Simulation summary

compound & symmetry & system & functional & remark & result & measured \\
\hline
Sc$_3$AsSe$_2$I$_2$ & Immm & - & HSE06+D3 & - & theoretical smallest direct band-gap energy E$_g$,dir 1.09 eV; volumetric mass density 4.94 g cm⁻³; formation energy with respect to competing phases 24 meV atom⁻¹ & - \\
Bi2CdS4 & Fd-3m & - & PBEsol & without LO-TO splitting & highest-frequency Γ mode without LO–TO splitting 315 cm-1 & - \\
TlIn$_5$S$_8$ & C2/m & - & HSE06 & - & theoretical smallest direct band-gap energy E$_g$,dir 2.72 eV; theoretical band gap with SOC 2.58 eV & - \\
Cs2Se3S2 & P212121 & - & r2SCAN+rVV10 & - & theoretical energy band gap 1.29 eV & - \\
Hg$_3$AsS$_4$Cl & P6$_3$mc & - & r2SCAN & - & volumetric mass density 6.17 g cm⁻³; formation energy with respect to competing phases 11 meV atom⁻¹; cohesive energy of the solid 2.26 eV/atom & - \\
ScAl$_2$Se$_3$Br$_2$ & P-3m1 & element: Se & r2SCAN, with a core hole & - & mean Se 3d5/2 BE (with core hole) 53.80 eV; site-to-site spread in Se 3d5/2 binding energy (max − min) 2.46 eV & - \\
Na3BeF5 & P4/ncc & - & r2SCAN & - & volumetric mass density 2.68 g cm⁻³; cohesive energy of the solid 4.45 eV/atom & - \\
AuAlGeS4 & I-4 & - & r2SCAN+rVV10 & - & volumetric mass density 4.75 g cm⁻³; formation energy with respect to competing phases 73 meV atom⁻¹; cohesive energy of the solid 4.00 eV/atom & - \\
Li$_7$Si$_2$ & P-6m2 & - & r2SCAN & - & magnetic moment 0.00 Bohr magnetons per atom & - \\
LiCaP & Pnma & - & r2SCAN & - & r2SCAN electronic dielectric constant 7.30 & - \\
Pb$_2$V$_2$O$_7$ & P-1 & - & r2SCAN+rVV10 & - & volume per atom 13.6 Å^3/atom & Pb2V2O7 (P21/c): volume 14.86 Å³/atom (diffraction) \\
RbH$_2$PO$_3$ & P1 & - & DD-r2SCANH with spin-orbit coupling & - & theoretical energy band gap 10.25 eV & - \\
CsKPd2Te4 & C2221 & temperature: 300 & Boltzmann equation in PET-MAD, on a structure that the potential relaxed and DFT didn't & - & average phonon broadening relative to mode frequency at 300 K from the BTE with a machine-learning force field 12.0 % & - \\
Tl$_2$O & P-3m1 & - & r2SCAN & - & ε$_∞$ 11.81 & - \\
Ba$_2$ZrSnO$_6$ & Fm-3m & - & r2SCAN & - & volumetric mass density 6.67 g cm⁻³; formation energy with respect to competing phases -11 meV atom⁻¹; cohesive energy of the solid 6.06 eV/atom & - \\
Mg$_2$AsI & R-3m & - & r2SCAN & - & electron effective mass m* 0.47 m_e & - \\
BaTi3O6 & C2/m & - & r2SCAN+rVV10 & the magnetic order is undecided & magnetic moment 0.00 Bohr magnetons per atom & - \\
chalcopyrite TlCuS$_2$ & - & - & r2SCAN+rVV10 & - & volume per atom 21.9 Å^3/atom & volume 21.87 Å³/atom (diffraction) \\
LiAs & P21/c & - & G₀W₀@r2SCAN & - & minimum direct gap from r²SCAN-based G₀W₀ 1.43 eV; E$_g$,dir − E$_g$ (G0W0 on r2SCAN) 0.23 eV & - \\
TlSbO$_3$ & R-3 & - & HSE06 & - & magnetic moment 0.00 Bohr magnetons per atom & - \\
Li2CuSi2 & I41/amd & pair: Cu Li & a learned potential & - & MLIP-predicted minimum pair-swap energy ΔE$_{swap}$ 1.07 eV; ΔE of the lowest-energy competing ordering in a small cell (machine-learning potential) 90 meV atom⁻¹ & - \\
YCu$_4$Zn & P-6m2 & - & PBE & - & volume per atom 15.4 Å^3/atom & - \\
BeCN$_2$ & P1 & - & r2SCAN+rVV10 & - & E$_{form}$ -0.63 eV/atom & - \\
NaN$_3$ & C2/m & - & HSE06, of the electrons alone, at long wavelengths & - & optical birefringence 0.406; refractive index 1.496 & NaN3 (R-3m): size of the birefringence 0.36 (at 589 nm), refractive index 1.38 (in the basal plane) \\
α-RuP4 & P21/c & - & PBEsol, Reuss's bound at 300 K & - & bulk modulus in the Reuss approximation at 300 K calculated with the PBEsol functional 160 GPa & - \\
Li$_2$BaSrBi$_2$ & P-3m1 & - & mBJ & - & theoretical TB-mBJ direct–fundamental bandgap difference ΔE$_g$ 0.25 eV & - \\
Cs$_2$BrClF$_2$ & R-3m & - & r2SCAN & - & magnetic moment 0.00 Bohr magnetons per atom & - \\
Na$_2$NiAs$_2$ & Cmcm & - & r2SCAN & - & volume per atom 20.9 Å^3/atom & - \\
lithium palladium iodide (Li₂PdI₆) & C2/m & - & HSE06 & - & theoretical smallest direct band-gap energy E$_g$,dir 1.71 eV & - \\
Ni$_3$In$_2$Ga & P6/mmm & - & r2SCAN & - & electrical resistivity at 300 K 7.5 micro-ohm cm & - \\
RaSr$_2$Ca & R-3m & - & PBEsol & - & volume per atom 52.0 Å^3/atom & - \\
CeOsPN & P4/nmm & - & r2SCAN & - & volume per atom 15.7 Å^3/atom & - \\